- InNaO₄Pb (space group I4̄): hybrid DFT (HSE06) calculated energy band gap 2.52 eV
- AgInO₄Zn₂ (space group I4̄2m): SevenNet-0 (machine-learned potential) enthalpy of formation -1.15 eV per atom
- 2H-S₂Sn: DFT (LDA) (remark: without LO-TO splitting) top zone-centre optical mode 338 cm⁻¹; vs observed: highest zone-centre phonon 339 cm⁻¹ (single crystal, room-temperature far-infrared reflectivity)
- ZnAl2O4 spinel (space group Fd-3m), -0.75% uniaxial strain along [111]: PET-OMat-S (machine-learned potential) cell volume per atom 9.7 Å^3/atom; vs observed: unstrained ZnAl2O4 (Fd-3m): volume 9.44 Å³/atom (diffraction)
- K2Cd2SnTe4 (space group C2/m): DFT (LDA) (remark: doubtful) hole conductivity effective mass (directional harmonic mean) 0.494 m0
- Hf4CuGa (space group I422): MACE-MPA-0 (machine-learned potential) Hill-averaged shear modulus G_H 38.50 GPa, E_VRH 104.1 GPa, C11 162.1 GPa, C12 114.6 GPa, C13 87.25 GPa, C33 159.0 GPa
- ordered Sn₀.₂₅Ge₀.₇₅ (space group R3m), biaxial ε_∥ = +0.5%, (0001) plane: vdW-DF2 cell volume per atom 30.2 Å^3/atom
- AsBrCl₂ (space group P1), pressure: 4 GPa: r2SCAN+D3(BJ) lowest optical phonon frequency at Γ (imaginary shown as negative) 71.30 cm⁻¹